DFT results

Task: estimate the DFT-r2SCAN result for BaSrSi4 in P2/m.
Answer: D_calc 3.801 g/cm3, mean distance to the closest neighbouring atom 2.688 Å, mean bond length at the Ba site for 6-fold coordination 3.268 Å and mean bond length at the Sr site for 6-fold coordination 3.212 Å

Task: estimate the DFT-r2SCAN result for NiNb3 in Pm-3n, no. 223.
Answer: D_calc 8.599 g/cm3, mean distance to the closest neighbouring atom 2.610 Å, unit-cell parameter a 5.070 Å and mean bond length at the Nb site for 14-fold coordination 2.946 Å

Q: What does DFT-HSE06 give for LiSbO2 in P4/nmm?
A: The D_calc is 4.915 g/cm3, the mean distance to the closest neighbouring atom is 2.019 Å and the average Sb nearest-neighbor distance is 1.915 Å.

Q: What does DFT-HSE06 give for Be4SO3 in Imma, no. 74?
A: The D_calc is 2.704 g/cm3, the mean distance to the closest neighbouring atom is 1.689 Å, the unit-cell parameter a is 5.738 Å, the b-axis lattice constant is 6.823 Å, the lattice constant c is 7.286 Å and the mean bond length at the O site for 4-fold coordination is 1.706 Å.

Q: What does DFT-HSE06 give for ZrHfSi2Se8 in I-4, no. 82?
A: The D_calc is 6.094 g/cm3, the mean distance to the closest neighbouring atom is 2.378 Å, the unit-cell parameter a is 6.144 Å, the lattice constant c is 13.82 Å, the mean bond length at the Zr site for 8-fold coordination is 2.805 Å and the mean bond length at the Hf site for 8-fold coordination is 2.793 Å.

Task: estimate the DFT-HSE06 result for AgCuSc2Sr2Te6 in Amm2, no. 38.
Answer: D_calc 5.829 g/cm3, mean distance to the closest neighbouring atom 2.843 Å, unit-cell parameter a 11.02 Å, b-axis lattice constant 4.302 Å, lattice constant c 14.46 Å and mean bond length at the Cu site for 4-fold coordination 2.631 Å

Task: estimate the r2SCAN+D3(BJ) result for Re2Mo2S5Te2Se in Pm, no. 6.
Answer: D_calc 7.396 g/cm3, mean distance to the closest neighbouring atom 2.440 Å, unit-cell parameter a 5.692 Å, b-axis lattice constant 3.216 Å, lattice constant c 12.99 Å and lattice parameter β (conventional cell) 90.99 deg

Experiment gives Co3Se4 (C2/m) a = 12.1, b = 3.57, c = 6.18 Å (powder, diffraction, on the paper's own axes). Experiment gives Co3Se4 (bornhardtite, Fd-3m) a density of 6.17 g/cm³.
Q: What does DFT-r2SCAN give for Co3Se4 in C2/m, no. 12?
A: The D_calc is 6.959 g/cm3, the mean distance to the closest neighbouring atom is 2.396 Å, the unit-cell parameter a is 12.28 Å, the b-axis lattice constant is 3.582 Å, the lattice constant c is 6.176 Å and the lattice parameter β (conventional cell) is 120.1 deg.

Q: What does DFT-HSE06 give for CrMgRb2H6 in P-3m1, no. 164?
A: The D_calc is 2.613 g/cm3, the mean distance to the closest neighbouring atom is 2.052 Å, the unit-cell parameter a is 6.089 Å, the lattice constant c is 5.013 Å and the mean bond length at the Rb site for 18-fold coordination is 3.360 Å.

Q: What does DFT-r2SCAN give for Ni2Hf3Si2Ge2 in Cm, no. 8?
A: The D_calc is 10.22 g/cm3, the mean distance to the closest neighbouring atom is 2.407 Å, the unit-cell parameter a is 9.688 Å, the b-axis lattice constant is 3.972 Å, the lattice constant c is 7.660 Å and the lattice parameter β (conventional cell) is 109.6 deg.

Q: What does DFT-r2SCAN give for AlNi2SiGe2 in P1, no. 1?
A: The D_calc is 6.360 g/cm3, the mean distance to the closest neighbouring atom is 2.411 Å, the unit-cell parameter a is 5.599 Å, the b-axis lattice constant is 5.600 Å, the lattice constant c is 5.984 Å and the mean bond length at the Ge site for 4-fold coordination is 2.454 Å.

Task: estimate the HSE06+D3 result for La4HF3Cl8 in Imm2, no. 44.
Answer: D_calc 3.846 g/cm3, mean distance to the closest neighbouring atom 2.659 Å, unit-cell parameter a 4.125 Å, b-axis lattice constant 26.20 Å, lattice constant c 7.169 Å and mean bond length at the H site for 3-fold coordination 2.368 Å

Task: estimate the DFT-r2SCAN result for Ca4AgPd3Zn2 in C2.
Answer: D_calc 5.472 g/cm3, mean distance to the closest neighbouring atom 2.762 Å, unit-cell parameter a 9.844 Å, b-axis lattice constant 5.709 Å, lattice constant c 8.625 Å and lattice parameter β (conventional cell) 115.9 deg

Q: What does DFT-HSE06 give for Zn2HgMgSe4 in I-4, no. 82?
A: The D_calc is 5.490 g/cm3, the mean distance to the closest neighbouring atom is 2.510 Å, the unit-cell parameter a is 5.902 Å, the lattice constant c is 11.66 Å and the mean bond length at the Se site for 4-fold coordination is 2.548 Å.

Task: estimate the DFT-r2SCAN result for SnRh4Ca4Si2GeN4 in Pm, no. 6.
Answer: D_calc 5.462 g/cm3, mean distance to the closest neighbouring atom 2.059 Å, unit-cell parameter a 7.819 Å, b-axis lattice constant 3.905 Å, lattice constant c 8.718 Å and lattice parameter β (conventional cell) 90.15 deg

Task: estimate the DFT-r2SCAN result for Nb12Ti2Ta in I4/m, no. 87.
Answer: D_calc 8.615 g/cm3, mean distance to the closest neighbouring atom 2.817 Å, unit-cell parameter a 7.356 Å, lattice constant c 9.913 Å, mean bond length at the Ti site for 14-fold coordination 3.045 Å and mean bond length at the Ta site for 14-fold coordination 3.049 Å

Task: estimate the DFT-r2SCAN result for Zn6TeSe5 in C2, no. 5.
Answer: D_calc 5.895 g/cm3, mean distance to the closest neighbouring atom 2.508 Å, unit-cell parameter a 7.989 Å, b-axis lattice constant 18.38 Å, lattice constant c 4.040 Å and lattice parameter β (conventional cell) 119.7 deg

Task: estimate the DFT-r2SCAN result for Zn4MgCdTe6 in Cm, no. 8.
Answer: D_calc 5.285 g/cm3, mean distance to the closest neighbouring atom 2.674 Å, unit-cell parameter a 22.92 Å, b-axis lattice constant 4.394 Å, lattice constant c 7.262 Å and lattice parameter β (conventional cell) 90.05 deg

Q: What does DFT-r2SCAN give for KLaHf2O6 in C2/m?
A: The D_calc is 5.601 g/cm3, the mean distance to the closest neighbouring atom is 2.090 Å, the unit-cell parameter a is 11.81 Å, the b-axis lattice constant is 5.687 Å, the lattice constant c is 6.032 Å and the lattice parameter β (conventional cell) is 112.6 deg.

Task: estimate the DFT-r2SCAN result for Al2S2Se in I41md.
Answer: D_calc 2.675 g/cm3, mean distance to the closest neighbouring atom 2.285 Å, unit-cell parameter a 6.855 Å, lattice constant c 10.41 Å and mean bond length at the Al site for 4-fold coordination 2.305 Å

Q: What does r2SCAN+D3(BJ) give for GaAl5S6 in Cm, no. 8?
A: The D_calc is 2.514 g/cm3, the mean distance to the closest neighbouring atom is 2.305 Å, the b-axis lattice constant is 3.573 Å, the lattice constant c is 9.440 Å, the lattice parameter β (conventional cell) is 104.7 deg and the mean bond length at the Ga site for 4-fold coordination is 2.386 Å.

Task: estimate the DFT-PBEsol result for GaIn2AlTeSeS2 in Pm, no. 6.
Answer: D_calc 5.135 g/cm3, mean distance to the closest neighbouring atom 2.506 Å, unit-cell parameter a 4.627 Å, b-axis lattice constant 3.959 Å, lattice constant c 10.54 Å and lattice parameter β (conventional cell) 90.82 deg

Q: What does DFT-PBEsol give for Na4Cd4P2BiSb in Pm, no. 6?
A: The D_calc is 5.233 g/cm3, the mean distance to the closest neighbouring atom is 2.787 Å, the unit-cell parameter a is 8.146 Å, the b-axis lattice constant is 4.724 Å, the lattice constant c is 8.174 Å and the lattice parameter β (conventional cell) is 109.5 deg.

Task: estimate the DFT-PBEsol result for FeSrCaBaO6 in I-4, no. 82.
Answer: D_calc 5.036 g/cm3, mean distance to the closest neighbouring atom 2.036 Å, mean bond length at the Ba site for 12-fold coordination 2.946 Å and mean bond length at the Ca site for 12-fold coordination 2.924 Å

Q: What does DFT-r2SCAN give for Sc5PBi2As2 in Imm2?
A: The D_calc is 5.993 g/cm3, the mean distance to the closest neighbouring atom is 2.763 Å, the unit-cell parameter a is 3.962 Å, the b-axis lattice constant is 5.722 Å, the lattice constant c is 20.13 Å and the mean bond length at the Bi site for 6-fold coordination is 2.908 Å.

Q: What does r2SCAN+D3(BJ) give for RhSb3Se4S4 in C2/m, no. 12?
A: The D_calc is 5.392 g/cm3, the mean distance to the closest neighbouring atom is 2.526 Å, the unit-cell parameter a is 12.57 Å, the b-axis lattice constant is 7.373 Å, the lattice constant c is 7.389 Å and the lattice parameter β (conventional cell) is 124.9 deg.

Q: What does DFT-r2SCAN give for V3Hf in Fm-3m, no. 225?
A: The D_calc is 9.007 g/cm3, the mean distance to the closest neighbouring atom is 2.707 Å, the unit-cell parameter a is 6.252 Å, the mean bond length at the V site for 8-fold coordination is 2.707 Å and the mean bond length at the Hf site for 8-fold coordination is 2.707 Å.

Q: What does DFT-PBEsol give for FeWMnB2 in Cmmm, no. 65?
A: The D_calc is 11.24 g/cm3, the mean distance to the closest neighbouring atom is 2.063 Å, the unit-cell parameter a is 7.572 Å, the b-axis lattice constant is 7.780 Å, the lattice constant c is 3.171 Å and the mean bond length at the Mn site for 6-fold coordination is 2.213 Å.

Task: estimate the DFT-r2SCAN result for Sn2GeSi3N8 in Cc, no. 9.
Answer: D_calc 4.743 g/cm3, mean distance to the closest neighbouring atom 1.780 Å, unit-cell parameter a 8.336 Å, b-axis lattice constant 14.32 Å, lattice constant c 5.942 Å and lattice parameter β (conventional cell) 91.48 deg

Q: What does DFT-r2SCAN give for La5YNi4Au4 in P-1?
A: The D_calc is 9.136 g/cm3, the mean distance to the closest neighbouring atom is 2.695 Å, the unit-cell parameter a is 5.904 Å, the b-axis lattice constant is 7.898 Å, the lattice constant c is 8.164 Å and the mean bond length at the La site for 8-fold coordination is 3.105 Å.

Task: estimate the DFT-r2SCAN result for Pb2BeMgAs4 in I-4, no. 82.
Answer: D_calc 5.936 g/cm3, mean distance to the closest neighbouring atom 2.433 Å, unit-cell parameter a 5.885 Å, lattice constant c 12.07 Å and mean bond length at the Pb site for 4-fold coordination 2.728 Å

Q: What does DFT-r2SCAN give for Ge3Sn4Si in I-42m, no. 121?
A: The D_calc is 5.278 g/cm3, the mean distance to the closest neighbouring atom is 2.626 Å, the unit-cell parameter a is 6.098 Å, the lattice constant c is 12.20 Å, the mean bond length at the Si site for 4-fold coordination is 2.612 Å and the mean bond length at the Sn site for 4-fold coordination is 2.641 Å.